Simulation summary

HISS run on AlAsGaSb(010) in Pmm2, orthorhombic, film 18.8 angstroms in thickness finished: electron affinity = 3.97 eV
r2SCAN+rVV10 run on CaGe2P2 in R-3m, rhombohedral, atomically thin sheet, 1 layer thick finished: electron affinity = 3.82 eV
OFR2 run on Mg2Zn3S4Se in Cm, (010) surface, 7.8 Å film finished: electron affinity = 3.28 eV
PBEsol+D3(BJ) run on AgAlMg2S4(100) in I-42m, tetragonal, film 5.7 angstroms in thickness finished: electron affinity = 4.26 eV
HSE06 run on SiGe in Fmmm, (010) surface, 14.3 Å film, hydrogen-capped finished: electron affinity = 3.63 eV
r2SCAN run on RbSbTe2(11-20) in R3m, rhombohedral, film 6.7 angstroms in thickness finished: electron affinity = 3.27 eV
HSE06 run on AlAsCa2Ge(010) in P21/m, monoclinic, film 16.9 angstroms in thickness finished: electron affinity = 2.96 eV
HLE17 run on BeTe2Zn(010) in Pna21, orthorhombic, film 16.5 angstroms in thickness finished: electron affinity = 3.77 eV
PBEsol+D3(BJ) run on S4Se2Sn3 in C2/m, monoclinic, atomically thin sheet, 1 layer thick finished: electron affinity = 5.23 eV
r2SCAN run on Ca2O3Zn(100) in Immm, orthorhombic, film 9.7 angstroms in thickness finished: electron affinity = 1.94 eV
HISS run on AsRhTe, slab cut parallel to the (001) plane, around 12 angstroms thick, outermost arsenic swapped out for antimony finished: electron affinity = 4.52 eV
PBEsol run on PtPd3Te8 in P-3m1, (10-10) surface, 3.5 Å film finished: electron affinity = 4.39 eV
HSE12s run on Pt2Se6Sn, atomically thin sheet finished: electron affinity = 4.18 eV
vdW-DF run on Ba2ClInO3(100) in P4/nmm, tetragonal, film 8.4 angstroms in thickness finished: electron affinity = 3.02 eV
r2SCAN+D3(BJ) run on Hf2Se6Sn in P-31m, trigonal, atomically thin sheet, layer count 2 finished: electron affinity = 5.69 eV
GAM run on zinc monoxide (ZnO) in R3m, rhombohedral, (11-20) slab, film 9.7 angstroms in thickness finished: electron affinity = 4.39 eV [experimental value: ZnO (P63mc): electron affinity = 4.38 eV ((11-20) face)]
HSE06 run on Ga6P5As in P31m, (10-10) surface, 17.4 Å film finished: electron affinity = 3.62 eV
r2SCAN+D3(BJ) run on VCl3 in C2/m, sheet, 1 layer (remark: doubtful) finished: electron affinity = 6.08 eV
r2SCAN run on AlPSZn, slab cut parallel to the (11-20) plane, thickness t ≈ 13 Å (ordered-cell indices) finished: electron affinity = 3.88 eV
LDA run on dilithium sulfide (Li2S) in P63/mmc, hexagonal, (11-20) slab, film 7.8 angstroms in thickness finished: electron affinity = 2.04 eV
HSE06 run on Ag2Cu3F8(110) in C2/m, monoclinic, film 5.1 angstroms in thickness finished: electron affinity = 4.01 eV
HISS+SOC run on Pb3CdS2Se2 in R-3m, (11-20) surface, 8.3 Å film finished: electron affinity = 3.49 eV
HISS run on CuCd2InSe4 in Cm, (010) surface, 10.5 Å film finished: electron affinity = 4.12 eV
LDA run on Br5Na3Rb2(010) in C2/m, monoclinic, film 4.5 angstroms in thickness finished: electron affinity = 1.38 eV
r2SCAN+rVV10 run on 3R-tungsten(IV) sulfide, atomically thin sheet, layer count 4 (remark: doubtful) finished: electron affinity = 4.16 eV
optPBE-vdW run on MgHgI2 in R-3m, (11-20) surface, 12.3 Å film finished: electron affinity = 3.48 eV
HISS run on Cu2O3 in Fdd2, (010) surface, 8.9 Å film finished: electron affinity = 6.51 eV
PBEsol+D3 run on As4Ga4InP(010) in Imm2, orthorhombic, film 4.0 angstroms in thickness finished: electron affinity = 3.67 eV
r2SCAN run on F6FeMgSn(100) in C2, monoclinic, film 10.5 angstroms in thickness finished: electron affinity = 2.72 eV
HISS run on BaCeN2(11-20) in P63/mmc, hexagonal, film 7.3 angstroms in thickness finished: electron affinity = 0.94 eV
HSE06+D3(BJ) run on Re2S3Se in P-1, triclinic, atomically thin sheet, layer count 2 finished: electron affinity = 4.36 eV
optB88-vdW run on BaWN3 in C2/m, (110) surface, 14.9 Å film finished: electron affinity = 1.47 eV